Computed values

Co3NiSiGe (space group #156) | SevenNet-0 (machine-learned potential) | formation enthalpy -0.34 eV/atom
Sc4GaN5 (space group #166) | PET-MAD-S 1.6 (machine-learned potential) | elastic stiffness c44 121.3 GPa | Hill-averaged Poisson ratio 0.234 | polycrystalline longitudinal elastic wave velocity vl 8.997 km/s | transverse sound velocity vt of the polycrystalline aggregate 5.301 km/s | Debye temperature from elastic constants 789.6 K
neodymium copper oxide (space group #139) | MACE-MPA-0 (machine-learned potential) | mean atomic volume 13.9 Å³ per atom; vs experiment: volume = 13.45 Å³/atom (20 K, diffraction)
Ru2Ni2SiGe (space group #156) | GGA-PBE | crystal density 9.242 g/cc | average nearest-neighbor distance 2.446 angstrom | a 4.108 angstrom | cell length c 5.167 angstrom | average distance from the Ru site to its first coordination shell 2.674 angstrom
orthorhombic indium(II) sulfide, +3% [100]/[001] shear strain | SevenNet-0 (machine-learned potential) (remark: doubtful: it relaxed to a cell whose proportions differ from the given one's by over 8%) | minimum optical phonon frequency ω_min at the Γ point (imaginary modes negative) 27.70 cm⁻¹
GeHf2O6 (space group #21), biaxially strained by +1.5% in the (100) plane | GGA-PBE | a 5.915 angstrom | length of lattice vector b 10.28 angstrom | cell length c 6.629 angstrom | crystal density 4.332 g/cc | average nearest-neighbor distance 1.843 angstrom | shortest Ge–neighbor distance in the first coordination shell 1.762 angstrom
magnesium titanium trioxide (space group #221) | RPBE | calculated direct band gap 2.253 eV; vs experiment: MgTiO3 (R-3): band gap = 3.7 eV (298 K)
HfZr2SnO8 (space group I-4) | GGA-PBEsol | me* 0.90 mₑ